Relaxed structures from a DFT study of interstitial Mn in SnO2 (P42/mnm)

They can include metastable forms and reference structures, such as a clean host or a free molecule. Learned potentials proposed many of the starting structures, and made any amorphous part.

A periodic cell (MnO48Sn24, charge +1), relaxed in DD-RSH-CAM:
73
Lattice="9.5187 0 0 0 9.5187 0 0 0 9.6027" pbc="T T T"
Mn 2.392 0.005 0.001
Sn 9.225 0.051 0.001
O 1.387 1.529 0.002
O 6.315 1.486 0.001
O 3.316 3.322 0.003
O 8.095 3.291 0
Sn 4.793 4.766 0.001
Sn 9.509 4.758 0
O 1.467 6.203 -0.001
O 6.207 6.234 0
O 3.393 7.998 0
O 7.987 8.038 0
O 3.669 0.778 1.396
O 1.114 8.745 1.379
Sn 7.15 2.446 1.63
Sn 2.404 2.509 1.639
O 0.932 3.879 1.607
O 5.7 3.862 1.599
O 3.851 5.644 1.613
O 8.601 5.663 1.601
Sn 2.377 7.013 1.64
Sn 7.151 7.078 1.631
O 5.739 8.59 1.649
O 8.562 0.934 1.655
Sn 0.044 0.035 3.212
O 1.486 1.488 3.175
O 6.145 1.479 3.165
O 3.366 3.292 3.218
O 8.062 3.29 3.229
Sn 4.803 4.772 3.224
Sn 9.498 4.752 3.223
O 1.415 6.232 3.219
O 6.24 6.234 3.228
O 3.296 8.037 3.175
O 8.157 8.047 3.165
Sn 4.735 9.493 3.207
O 3.807 0.887 4.804
O 8.592 0.913 4.806
Sn 7.103 2.339 4.802
Sn 2.393 2.385 4.801
O 0.944 3.843 4.798
O 5.705 3.838 4.8
O 3.837 5.682 4.803
O 8.596 5.685 4.803
Sn 2.39 7.14 4.801
Sn 7.198 7.185 4.8
O 0.976 8.639 4.798
O 5.711 8.611 4.796
Sn 0.048 0.031 6.396
O 1.487 1.488 6.428
O 6.145 1.478 6.438
O 3.366 3.292 6.385
O 8.061 3.291 6.374
Sn 4.803 4.773 6.379
Sn 9.498 4.752 6.379
O 1.416 6.233 6.383
O 6.239 6.235 6.374
O 3.297 8.037 6.428
O 8.157 8.046 6.437
Sn 4.74 9.489 6.389
O 5.738 8.591 7.948
O 8.563 0.935 7.953
Sn 7.15 2.446 7.973
Sn 2.404 2.51 7.966
O 0.932 3.881 7.99
O 5.699 3.862 8.001
O 3.851 5.646 7.996
O 8.601 5.663 8.005
Sn 2.377 7.015 7.962
Sn 7.152 7.079 7.972
O 3.668 0.78 8.222
O 1.114 8.747 8.21
Sn 5.075 9.476 9.601

A periodic cell (MnO48Sn24, charge +1, net moment 4 μB), relaxed in DD-RSH-CAM with forces of up to 0.13 eV/Å left:
73
Lattice="9.5187 0 0 0 9.5187 0 0 0 9.6027" pbc="T T T"
Mn 2.391 0.003 0
Sn 9.228 0.055 0.001
O 6.34 1.468 0.001
O 1.33 1.646 -0.001
O 3.32 3.324 0.001
O 8.083 3.305 0
Sn 4.79 4.767 0.001
Sn 9.51 4.759 0
O 1.461 6.2 0
O 6.217 6.22 0
O 3.454 7.881 0.001
O 7.961 8.057 0
Sn 5.072 9.47 0
O 3.798 0.855 1.489
O 0.985 8.67 1.484
Sn 7.154 2.441 1.635
Sn 2.394 2.509 1.634
O 5.697 3.849 1.599
O 0.935 3.904 1.619
O 3.848 5.62 1.623
O 8.604 5.676 1.601
Sn 2.39 7.015 1.631
Sn 7.147 7.084 1.633
O 8.559 0.939 1.654
O 5.742 8.587 1.652
Sn 0.041 0.003 3.202
Sn 4.74 0.002 3.204
O 1.484 1.475 3.169
O 6.181 1.477 3.184
O 3.34 3.299 3.228
O 8.065 3.308 3.225
Sn 4.798 4.755 3.224
Sn 9.504 4.769 3.223
O 1.443 6.227 3.226
O 6.237 6.217 3.225
O 3.297 8.049 3.168
O 8.12 8.047 3.184
O 3.812 0.903 4.803
O 8.617 0.913 4.803
Sn 7.135 2.342 4.801
Sn 2.372 2.373 4.801
O 0.928 3.839 4.8
O 5.704 3.826 4.801
O 3.854 5.686 4.802
O 8.598 5.698 4.802
Sn 2.412 7.153 4.801
Sn 7.165 7.183 4.8
O 0.969 8.622 4.8
O 5.684 8.612 4.801
Sn 0.042 0.003 6.4
Sn 4.74 0.003 6.4
O 1.484 1.475 6.434
O 6.182 1.477 6.418
O 3.341 3.299 6.376
O 8.065 3.307 6.377
Sn 4.798 4.756 6.378
Sn 9.503 4.769 6.379
O 1.443 6.227 6.376
O 6.237 6.218 6.378
O 3.298 8.049 6.435
O 8.119 8.046 6.418
O 5.743 8.587 7.948
O 8.559 0.939 7.951
Sn 7.154 2.442 7.97
Sn 2.393 2.51 7.969
O 5.696 3.849 8.002
O 0.934 3.904 7.981
O 3.848 5.621 7.982
O 8.604 5.676 8.003
Sn 2.389 7.016 7.972
Sn 7.147 7.084 7.97
O 3.798 0.855 8.118
O 0.986 8.67 8.114

A periodic cell (MnO48Sn24, charge +5), relaxed in DD-RSH-CAM:
73
Lattice="9.5187 0 0 0 9.5187 0 0 0 9.6027" pbc="T T T"
Mn 2.395 0.007 0.004
O 1.393 1.498 0
O 6.292 1.478 0
O 3.311 3.284 0.001
O 8.097 3.257 0
Sn 4.816 4.754 0
Sn 9.484 4.772 0
O 1.471 6.24 0.001
O 6.203 6.269 0
O 3.39 8.028 0
O 8.005 8.046 0
O 3.515 0.713 1.256
O 1.265 8.811 1.258
Sn 7.136 2.458 1.633
O 0.922 3.903 1.599
O 5.698 3.869 1.603
O 3.859 5.624 1.599
O 8.603 5.655 1.602
Sn 2.405 6.97 1.65
Sn 7.165 7.066 1.633
O 8.579 0.926 1.659
Sn 2.376 2.558 1.65
O 5.722 8.597 1.661
O 1.485 1.477 3.162
O 6.121 1.468 3.155
O 3.381 3.259 3.215
O 8.055 3.272 3.228
Sn 9.497 4.742 3.227
Sn 4.804 4.785 3.227
O 1.401 6.267 3.215
O 6.247 6.253 3.228
O 3.299 8.049 3.162
O 8.18 8.056 3.155
Sn 9.505 0.093 3.257
Sn 4.797 9.431 3.26
O 3.821 0.84 4.802
O 8.538 0.944 4.804
Sn 2.41 2.372 4.801
Sn 7.062 2.376 4.803
O 0.956 3.835 4.801
O 5.688 3.858 4.801
O 3.827 5.69 4.801
O 8.613 5.667 4.802
Sn 7.239 7.149 4.802
Sn 2.373 7.153 4.801
O 5.763 8.58 4.805
O 0.962 8.686 4.801
Sn 9.51 0.091 6.349
Sn 4.792 9.434 6.349
O 1.485 1.478 6.439
O 6.119 1.47 6.449
O 3.382 3.259 6.387
O 8.054 3.273 6.376
Sn 9.498 4.74 6.376
Sn 4.803 4.785 6.376
O 1.401 6.266 6.387
O 6.247 6.251 6.375
O 3.298 8.047 6.44
O 8.181 8.055 6.448
O 8.578 0.927 7.943
O 5.724 8.596 7.941
Sn 7.136 2.459 7.97
Sn 2.378 2.555 7.952
O 0.923 3.901 8.004
O 5.697 3.87 8.001
O 3.858 5.624 8.003
O 8.604 5.655 8
Sn 2.403 6.972 7.953
Sn 7.165 7.065 7.969
O 3.519 0.712 8.338
O 1.262 8.812 8.341
Sn 9.19 0.084 9.601
Sn 5.116 9.435 9.601

A periodic cell (MnO48Sn24, charge +5, net moment 4 μB), relaxed in DD-RSH-CAM with forces of up to 0.12 eV/Å left:
73
Lattice="9.5187 0 0 0 9.5187 0 0 0 9.6027" pbc="T T T"
Sn 9.129 0.182 0.044
O 1.38 1.502 0.016
O 6.357 1.459 -0.001
O 3.305 3.307 0.007
O 8.103 3.259 0.001
Sn 4.835 4.741 0.01
O 3.407 8.007 0.029
Mn 2.44 0.023 0.092
O 1.167 8.785 1.245
O 3.604 0.748 1.337
Sn 7.123 2.478 1.645
O 0.925 3.91 1.6
O 5.685 3.866 1.61
O 3.856 5.62 1.594
O 8.618 5.672 1.589
Sn 2.397 6.963 1.638
Sn 7.174 7.079 1.624
O 8.556 0.97 1.71
Sn 2.388 2.568 1.661
O 5.736 8.598 1.66
O 8.179 8.053 3.149
Sn 0.016 0.063 3.228
O 1.492 1.468 3.161
O 6.101 1.482 3.156
O 3.368 3.277 3.236
O 8.033 3.309 3.229
Sn 9.494 4.749 3.226
Sn 4.787 4.796 3.228
O 6.249 6.244 3.215
O 1.406 6.257 3.21
O 3.27 8.048 3.159
Sn 4.763 9.446 3.237
O 8.526 0.96 4.742
O 3.809 0.844 4.809
Sn 2.394 2.356 4.811
Sn 7.051 2.38 4.788
O 0.943 3.817 4.803
O 5.68 3.855 4.794
O 3.833 5.696 4.813
O 8.62 5.681 4.804
Sn 7.214 7.15 4.79
Sn 2.366 7.154 4.8
O 5.731 8.58 4.795
O 0.94 8.676 4.798
Sn 9.426 0.114 6.283
O 6.137 1.463 6.439
O 3.366 3.244 6.394
O 8.057 3.27 6.363
Sn 9.504 4.741 6.374
Sn 4.817 4.756 6.371
O 1.429 6.246 6.394
O 6.255 6.233 6.373
O 3.281 8.051 6.449
O 8.153 8.067 6.428
Sn 4.776 9.448 6.36
O 1.472 1.414 6.47
O 8.592 0.934 7.931
Sn 2.486 6.912 7.941
O 5.725 8.588 7.938
Sn 2.385 2.523 7.973
Sn 7.144 2.464 7.961
O 5.701 3.847 8.003
O 0.927 3.884 8
O 3.913 5.594 8.002
O 8.609 5.663 7.993
Sn 7.167 7.072 7.965
O 3.578 0.726 8.33
O 1.259 8.745 8.332
Sn 9.492 4.772 9.593
O 1.475 6.254 9.566
O 6.221 6.26 9.6
O 8.008 8.088 9.587
Sn 5.134 9.448 9.6

A periodic cell (MnO48Sn24, charge +5, net moment 4 μB), relaxed in DD-RSH-CAM with forces of up to 0.15 eV/Å left:
73
Lattice="9.5187 0 0 0 9.5187 0 0 0 9.6027" pbc="T T T"
Mn 2.376 0.025 0
Sn 9.158 0.099 0
O 1.379 1.539 0
O 6.29 1.49 0
O 3.311 3.314 0
O 8.074 3.27 0
Sn 4.799 4.765 0
Sn 9.476 4.761 0
O 1.416 6.24 0
O 6.187 6.264 0
O 3.355 8.017 0
O 7.977 8.051 0
Sn 5.094 9.452 0
O 3.583 0.742 1.315
O 1.161 8.807 1.323
Sn 2.388 2.549 1.643
Sn 7.12 2.463 1.637
O 0.918 3.898 1.612
O 5.676 3.889 1.614
O 8.572 5.638 1.606
O 3.804 5.659 1.563
Sn 2.338 7.013 1.633
Sn 7.153 7.072 1.632
O 8.553 0.935 1.672
O 5.72 8.6 1.663
Sn 0.059 0.037 3.199
O 1.495 1.494 3.162
O 6.112 1.477 3.181
O 3.396 3.285 3.232
Sn 9.479 4.747 3.227
Sn 4.722 4.865 3.152
O 6.227 6.234 3.244
O 1.394 6.254 3.218
O 3.286 8.02 3.167
O 8.176 8.042 3.152
Sn 4.739 9.449 3.233
O 8.027 3.269 3.256
O 3.798 0.859 4.801
O 8.627 0.863 4.802
Sn 7.174 2.215 4.801
Sn 2.378 2.377 4.801
O 0.938 3.843 4.802
O 5.71 3.832 4.802
O 3.83 5.671 4.801
O 8.574 5.666 4.801
Sn 2.361 7.148 4.801
Sn 7.228 7.194 4.801
O 5.73 8.604 4.801
O 0.985 8.664 4.801
O 8.027 3.269 6.347
Sn 0.059 0.036 6.404
O 1.495 1.494 6.44
O 6.111 1.479 6.422
O 3.396 3.285 6.371
Sn 9.479 4.747 6.376
O 6.227 6.234 6.359
O 1.394 6.253 6.385
O 3.286 8.021 6.436
Sn 4.739 9.449 6.37
Sn 4.722 4.864 6.45
O 8.176 8.043 6.451
O 8.553 0.936 7.93
O 5.721 8.6 7.941
Sn 2.388 2.549 7.96
Sn 7.12 2.463 7.965
O 0.918 3.897 7.992
O 5.676 3.889 7.989
O 8.572 5.638 7.996
O 3.804 5.659 8.039
Sn 2.338 7.013 7.97
Sn 7.153 7.072 7.971
O 3.582 0.742 8.287
O 1.16 8.807 8.28
